Calculated properties

[r²SCAN] BiOF (Pbcm): volume per atom = 14.7 Å3/atom [experiment: BiOF (P4/nmm): volume 14.57 Å³/atom (diffraction)]
[r²SCAN] molybdenum arsenide Mo5As4 (I4/m): G-modulus = 90 GPa, elastic modulus = 229 GPa